Simulation summary

* AlBNAs (R3m), at 2 GPa: DFT (PBEsol) change in volume -1.259 %
* GaAlN2 (R3m), -0.8% biaxial strain in the (0001) plane: PBEsol on HSE06 bands + spin-orbit coupling electron mobility at 300 K (mean over directions) 1216 cm²/(V s), electron mobility at 300 K (in the strained plane, on average) 1173 cm²/(V s), electron mobility at 300 K (normal to the strained plane) 1303 cm²/(V s), hole mobility at 300 K (mean over directions) 60.99 cm²/(V s), hole mobility at 300 K (in the strained plane, on average) 83.85 cm²/(V s), hole mobility at 300 K (normal to the strained plane) 15.27 cm²/(V s); vs expt.: Al0.5Ga0.5N (alloy, P63mc): electron mobility 33.6 cm²/(V s) (film, doped, 1.4e+18 carriers per cm³, 295 K, Hall mobility, van der Pauw Hall effect); Al0.5Ga0.5N (alloy, wurtzite, P63mc): hole mobility 2.7 cm²/(V s) (film, 2.2e+17 carriers per cm³, p-type, Mg-doped, on AlN/sapphire template)
* BaAu2 (P6/mmm): r2SCAN meta-GGA resistivity from phonons at 300 K (in the basal plane) 15.42 μΩ cm, resistivity from phonons at 300 K (along c) 31.67 μΩ cm, electron-phonon coupling constant λ 0.286, electrons' mean free path at 300 K 13.77 nm
* zinc-blende GaP (F-43m): PET-OMAD-S (machine-learned potential) shear modulus (Hill average) 45.11 GPa, Young's modulus (Hill average) 113.6 GPa, elastic constant C11 119.0 GPa, elastic constant C12 58.14 GPa, elastic constant C44 58.74 GPa, Poisson's ratio (Hill average) 0.259; vs expt.: shear modulus 55.3 GPa (isotropic average of measured elastic constants), Young's modulus 140 GPa, C11 140.5 GPa (298 K), C12 62.53 GPa (single crystal, 300 K), C44 70.47 GPa (single crystal, 300 K), Poisson's ratio 0.307 (zincblende)
* TaHfC2 (#164): DFT-LDA density of states within about 0.2 eV of the Fermi level 0.290 states/eV per atom, mean Fermi velocity 6.060 10⁵ m/s, shear modulus (Hill average) 173.4 GPa, Young's modulus (Hill average) 431.6 GPa, elastic constant C11 520.4 GPa, elastic constant C12 141.6 GPa; vs expt.: TaHfC2 (alloy, Fm-3m): Young's modulus 523.8 GPa
* TiWMoNi (#216): r2SCAN meta-GGA elastic Debye temperature 368.4 K
* beta-cristobalite SiO2 (#122): DFT (PBEsol) lattice constant a 5.001 Å, lattice constant c 7.353 Å, density 2.170 g/cm³, mean distance to the nearest neighbour 1.621 Å; vs expt.: a = 5.07, c = 7.17 Å (β-cristobalite); SiO2 (phase not stated): density 2.65 g/cm³ (crystalline)
* Sn2ZnO3 (#164): DFT (PBE) (remark: doubtful: it includes the strain energy of another functional's geometry) energy of formation -0.82 eV/atom
* KZnSb (P-6m2): PET-MAD-S 1.6 (machine-learned potential) mean lattice thermal conductivity at 300 K 4.295 W/(m K), lattice thermal conductivity across the c axis at 300 K 5.830 W/(m K), lattice thermal conductivity along the c axis at 300 K 1.225 W/(m K), mean lattice thermal conductivity at 300 K with a single isotope of each element 4.388 W/(m K)
* c-BAs: PET-MAD-S 1.6 (machine-learned potential) volume 13.7 Å³/atom; vs expt.: volume 13.63 Å³/atom (diffraction)
* Cu (Fm-3m): r2SCAN+rVV10 density of states within about 0.2 eV of the Fermi level 0.284 states/eV per atom, mean Fermi velocity 11.50 10⁵ m/s
* Ca3PCl3 (Pm-3m), +3% biaxial strain in the (001) plane, other dimensions held: HSE06@PBE computed band gap 2.97 eV
* SrAlGeH (#156), +2% biaxial strain in the (0001) plane: HSE06@PBE computed smallest direct gap 1.745 eV
* NaCl-type NaH: DFT (PBEsol) shear modulus (Hill average) 20.41 GPa, Young's modulus (Hill average) 47.83 GPa, elastic constant C11 47.96 GPa, elastic constant C12 12.42 GPa, elastic constant C44 22.40 GPa
* ordered GaP0.5As0.5 (#115): DFT (PBEsol) volume 21.3 Å³/atom
* TaIrNiAl (#99): r2SCAN meta-GGA elastic constant C13 171.2 GPa, elastic constant C33 345.4 GPa, elastic constant C44 141.8 GPa, Poisson's ratio (Hill average) 0.290, longitudinal speed of sound in a polycrystal 5.281 km/s, transverse speed of sound in a polycrystal 2.872 km/s
* Ir3Si (#221): DFT (PBE) energy of formation -0.17 eV/atom; vs expt.: Ir3Si (I4/mcm): formation enthalpy -36.7 kcal/mol (298 K)
* PbNb2O6 (#162): PET-MAD-S 1.6 (machine-learned potential) bulk modulus 100 GPa
* TiTaC2 (#166): r2SCAN meta-GGA density of states within about 0.2 eV of the Fermi level 0.284 states/eV per atom, mean Fermi velocity 7.135 10⁵ m/s, Drude plasma energy (mean over directions) 6.329 eV, Drude plasma energy (in the basal plane) 6.275 eV, Drude plasma energy (along c) 6.436 eV, resistivity times mean free path, ρλ (mean over directions) 9.522 10⁻¹⁶ Ω m²
* AlB2-type YSi2: r2SCAN+SOC density of states within about 0.2 eV of the Fermi level 0.567 states/eV per atom, mean Fermi velocity 7.172 10⁵ m/s, Drude plasma energy (mean over directions) 7.088 eV, Drude plasma energy (in the basal plane) 7.758 eV, Drude plasma energy (along c) 5.509 eV, resistivity times mean free path, ρλ (mean over directions) 7.759 10⁻¹⁶ Ω m²
* AlN, +1% biaxial strain in the (0001) plane: PBEsol+D3 mean electron mass 0.30 m_e
* LiNbO2 (#194), +1.5% biaxial strain in the (0001) plane, other dimensions held: DFT (PBEsol) computed band gap 1.57 eV
* AuCuIn2 (P-3m1): DFT (PBEsol) resistivity times mean free path, ρλ (mean over directions) 8.449 10⁻¹⁶ Ω m², resistivity times mean free path, ρλ (in the basal plane) 8.393 10⁻¹⁶ Ω m², resistivity times mean free path, ρλ (along c) 8.564 10⁻¹⁶ Ω m², Poisson's ratio (Hill average) 0.403
* HfNbB2 (#166): SevenNet-0 (machine-learned potential) (remark: without LO-TO splitting) top optical phonon 581 cm-1